{"compound": "FeB-type hafnium monosilicide", "method": "LDA", "atomic volume [Å³/atom]": 16.4, "measured": "volume 16.97 Å³/atom (diffraction)"}
{"compound": "HfSn5C6", "space_group": "P31m", "method": "PET-MAD-S 1.6 (machine-learned potential)", "elastic-constant Debye temperature T_D [K]": 422.2}
{"compound": "InGa3As4", "space_group": "Amm2", "system": "Sn_In center, 1 in 4", "method": "r2SCAN", "calculated widest gap in the density of states around E_F [eV]": 0.372, "calculated energy gap between occupied and unoccupied states [eV]": 0.000, "measured": "In0.25Ga0.75As (alloy, F-43m): band gap 1.18 eV (film, strained on GaAs, optical measurement)"}
{"compound": "SiSn", "space_group": "R3m", "system": "Sb_Sn center (next to 4 Sn), 1 in 16", "method": "PBEsol", "lattice parameter a [angstrom]": 4.225, "c [angstrom]": 41.69, "average of the 4 shortest interatomic distances from the doping site [angstrom]": 2.804, "relative change in volume per atom [%]": 0.181}
{"compound": "FeCo2", "system": "(001)-oriented slab, about 8 Å thick ({0001} on the underlying hexagonal axes), with Mn for the outermost Fe", "method": "r2SCAN", "workfunction [eV]": 4.85}
{"compound": "Pd7Se2(010) surface", "space_group": "P21/c", "system": "8.0 Å film", "method": "PBEsol", "density of states within about 0.2 eV of the Fermi energy [states/eV per atom]": 0.677}
{"compound": "yttrium orthovanadate(110) surface", "space_group": "I41/amd", "system": "10.1 Å film", "method": "HSE06", "calculated lowest direct band-gap energy E_dir [eV]": 4.279, "measured": "bulk YVO4 (I41/amd): band gap 3.78 eV (optical absorption)"}
{"compound": "Ta6AlSiC4", "space_group": "P-6m2", "system": "neutral Al_i center, 48-atom cell", "method": "PBEsol", "density of states within about 0.4 eV of the Fermi energy [states/eV per atom]": 0.383}
{"compound": "SiGe", "space_group": "Pmma", "system": "(001) surface, 22.2 Å film, hydrogen-capped", "method": "HSEsol", "calculated bandgap [eV]": 1.28, "measured": "Si0.5Ge0.5 (alloy, amorphous): optical gap 1.43 eV (film, hydrogenated a-Si,Ge:H, about 50 at.% Ge, magnetron sputtered, Tauc plot)"}
{"compound": "YbSi", "space_group": "Cmcm", "method": "PET-OMat-S (machine-learned potential)", "atomic volume [Å³/atom]": 20.6}
{"compound": "3C-aluminum nitride", "method": "r2SCAN", "remark": "doubtful: it includes the strain energy of another functional's geometry", "formation enthalpy [eV per atom]": -1.67, "measured": "AlN (P63mc): formation enthalpy -302 kJ/mol"}
{"compound": "AsNbS4", "space_group": "Cm", "system": "sheet, 2 layers", "method": "PBE+D3(BJ)", "mean nearest-neighbor separation [angstrom]": 2.392, "thickness excluding van der Waals radii [angstrom]": 9.179, "average layer spacing d_avg [angstrom]": 5.906}
{"compound": "TiSiC2", "space_group": "P3m1", "system": "As_C center (site 4 of 6), 1 in 18", "method": "PBE", "remark": "doubtful: the moment doesn't fit the electron count, so bands are partly filled on this k-mesh", "total spin moment m_s of the cell [Bohr magnetons]": 0.871, "max. atomic spin moment m_s [Bohr magnetons]": 0.135}
{"compound": "dimanganese arsenide(100) surface", "space_group": "P4/nmm", "system": "3.6 Å film", "method": "PET-OMat-S (machine-learned potential)", "γ_surf [J m-2]": 1.29}
{"compound": "CrSBr", "system": "sheet", "method": "PBEsol", "lattice parameter a [angstrom]": 3.488, "unit-cell edge length b [angstrom]": 4.666, "mean nearest-neighbor separation [angstrom]": 2.401, "thickness excluding van der Waals radii [angstrom]": 5.596, "mean interatomic distance between sulfur and its 4 nearest neighbouring atoms [angstrom]": 2.367}
{"compound": "scheelite-type hafnium germanate(001) surface", "system": "5.2 Å film", "method": "PBEsol", "E_vac − E_VBM [eV]": 7.43}
{"compound": "SnSSe", "system": "neutral V_Sn center (next to 4 S and 2 Se) in a sheet, 27-atom cell", "method": "HSE06", "remark": "doubtful", "E_vac − E_VBM [eV]": 6.81}
{"compound": "ScInO3", "space_group": "R-3", "method": "LDA", "elastic stiffness c13 [GPa]": 128.7, "elastic stiffness c33 [GPa]": 246.6, "elastic stiffness c44 [GPa]": 77.05, "Voigt-Reuss-Hill Poisson ratio ν_VRH": 0.324, "longitudinal wave velocity of the polycrystalline aggregate [km s⁻¹]": 7.063, "S-wave velocity of the polycrystalline material [km s⁻¹]": 3.602}
{"compound": "cotunnite-type CaH2", "space_group": "Pnma", "system": "(010) surface, 7.1 Å film", "method": "PBEsol", "E_vac − E_VBM [eV]": 4.35}
{"compound": "tetragonal γ-lithium aluminate", "system": "neutral V_Li center, 32-atom cell", "method": "PBEsol", "mean radial displacement of the defect's first coordination shell (positive outward) [angstrom]": 0.130, "maximum host-atom displacement [angstrom]": 0.151}
{"compound": "NiAs-type BiNi(10-10) surface", "system": "3.6 Å film", "method": "PBE", "workfunction [eV]": 4.52}
{"compound": "2H Cu3Al martensite(100) surface", "system": "6.4 Å film", "method": "PBE", "density of states within about 0.2 eV of the Fermi energy [states/eV per atom]": 0.418}
{"compound": "NaLiS2", "space_group": "P3m1", "method": "PBE0", "calculated bandgap [eV]": 2.99}
{"compound": "CuPt-ordered In2PAs", "method": "PBE+D4", "remark": "doubtful: the gap is so narrow that the bands may be crossed or inverted", "calculated bandgap [eV]": 0.12}